PET-OMat-S (machine-learned potential) run on SnOS (P213), uniaxial strain ε = +3% along [110] finished: volume = 16.4 Å³/atom
r2SCAN run on W2MoCrN4 (P-3m1), uniaxial strain ε = +1.5% along [11-20] (remark: doubtful) finished: density of states within about 0.2 eV of the Fermi level = 0.427 states/eV per atom
r2SCAN run on IrAl2 (Fm-3m) finished: lowest optical phonon at the zone centre (negative if imaginary) = 246.4 cm⁻¹
PET-OMat-S (machine-learned potential) run on zinc(II) selenide, cell parameters taken from ZnS finished: shear modulus (Hill average) = 23.88 GPa, Young's modulus (Hill average) = 66.78 GPa, elastic constant C11 = 126.8 GPa, elastic constant C12 = 100.8 GPa, elastic constant C44 = 35.85 GPa, Poisson's ratio (Hill average) = 0.398; vs experiment: unstrained ZnSe (cubic, F-43m): Young's modulus = 67.2 GPa; unstrained ZnSe (sphalerite, F-43m): Poisson's ratio = 0.28 (CVD material)
PBE run on Zn3STe2 (Cm), +3% biaxial strain in the (010) plane finished: energy relative to the unstrained cell = 13.04 meV/atom, mean in-plane stress, positive in tension = 2.787 GPa
PBEsol run on Mn3Ni3GeP2 (P-6) finished: calculated band gap = 0.00 eV
LDA run on ScFeBC (P4mm) finished: density of states within about 0.2 eV of the Fermi level = 0.673 states/eV per atom, spin polarisation near the Fermi level = -49.64 %, largest spin moment on one atom = 1.348 μB
r2SCAN run on L12 ScIn3, ε_biax = -0.5% in the (111) plane finished: energy relative to the unstrained cell = 0.459 meV/atom, mean in-plane stress, positive in tension = -0.583 GPa
PBE run on HgZnTe2 (R3m), ε_biax = +3.6% in the (11-20) plane finished: lowest optical phonon at the zone centre (negative if imaginary) = 32.20 cm⁻¹
PBEsol run on WCrSb2 (P-6m2) (remark: not the ground state) finished: calculated band gap = 0.00 eV
PBE+D3(BJ) run on 1T-titanium diselenide, pressurized to 1 GPa finished: density of states within about 0.2 eV of the Fermi level = 0.315 states/eV per atom, mean Fermi velocity = 4.354 10⁵ m/s, Drude plasma energy (mean over directions) = 2.974 eV, Drude plasma energy (in the basal plane) = 3.261 eV, Drude plasma energy (along c) = 2.294 eV, resistivity times mean free path, ρλ (mean over directions) = 28.21 10⁻¹⁶ Ω m²; vs experiment: TiSe2 (P-3m1) at ambient pressure: plasma energy = 0.992 eV (single crystal, in the basal plane, 300 K, Drude-Lorentz fit to infrared reflectance)
LDA (VWN) run on Sc2PCl (Fmmm), pressurized to 6 GPa finished: density of states within about 0.2 eV of the Fermi level = 0.640 states/eV per atom
GW (G0W0 from PBE) run on Pb2SnTiO6 (R3m), ε_biax = +2% in the (0001) plane finished: calculated smallest direct gap = 3.539 eV
GW (G0W0 from PBEsol) run on ScAlN2 (P3m1), pressurized to 20 GPa finished: calculated band gap = 3.12 eV
PBE run on YVO2Se2 (P-4m2), at 6 GPa finished: volume = 18.0 Å³/atom
PET-OMat-S (machine-learned potential) run on AuCdGe8 (Cmmm) (remark: without LO-TO splitting) finished: highest zone-center phonon frequency = 225 cm-1
PBE+D3 run on InGaTe2, sheet (remark: doubtful) finished: ionization energy = 5.34 eV
PET-OMat-S (machine-learned potential) run on ZrNbGe2 (Immm) finished: volume = 18.3 Å³/atom
PBEsol run on La2Co3 (Cmce), uniaxial strain ε = +0.8% along [001] finished: volume = 18.1 Å³/atom; vs experiment: unstrained La2Co3 (Cmce): volume = 19.59 Å³/atom (diffraction)
PET-OMat-S (machine-learned potential) run on Pt2Au2CdGe (P-6m2), at 1.5 GPa finished: volume = 17.3 Å³/atom
AM05 run on barium peroxide (Pnma) finished: energy relative to the I4/mmm structure = 13.88 meV/atom
PBE run on Sr2ZrMnO6 (P4/mmm) (remark: not the ground state) finished: density = 5.411 g/cm³, mean distance to the nearest neighbour = 2.117 Å, lattice constant a = 5.607 Å, lattice constant c = 4.074 Å, mean distance from the Mn site to its 6 nearest neighbours = 1.939 Å
PBEsol run on Zr2TiTaSi8 (P2) finished: density of states within about 0.4 eV of the Fermi level = 0.257 states/eV per atom
vdW-DF run on TiNbO4 (Pmn21) finished: formation energy = -3.02 eV/atom
rigid-ion Morse (force field) run on MgZn4O5 (Imm2), uniaxial strain ε = +1.2% along [010] finished: volume = 11.8 Å³/atom
rSCAN run on Sn2GeSi (R3m) finished: calculated band gap = 0.00 eV
PBE run on Hf5CN4 (I4/m) finished: density of states within about 0.2 eV of the Fermi level = 0.267 states/eV per atom
HSE06 run on Bi2RuFeO6 (C2/m) finished: calculated band gap = 0.00 eV
PBEsol run on InBN2 (P-4m2) finished: shear modulus (Hill average) = 113.6 GPa, Young's modulus (Hill average) = 290.6 GPa, elastic constant C11 = 397.6 GPa, elastic constant C12 = 73.51 GPa, elastic constant C13 = 155.1 GPa
PBEsol run on SrCdF4 (R-3m), pressurized to 12 GPa (remark: without LO-TO splitting) finished: highest zone-center phonon frequency = 386 cm-1
AM05 run on cubic perovskite SrNbO3 (Pm-3m) (remark: doubtful: the k-mesh, or the interpolation on it, may be too coarse) finished: density of states at the Fermi level = 0.251 states/eV per atom
PW91 run on half-Heusler MnPtSn (F-43m), at 12 GPa finished: net magnetic moment = 1.09 μB/atom; vs experiment: MnPtSn (F-43m) at ambient pressure: net moment = 1.14 μB/atom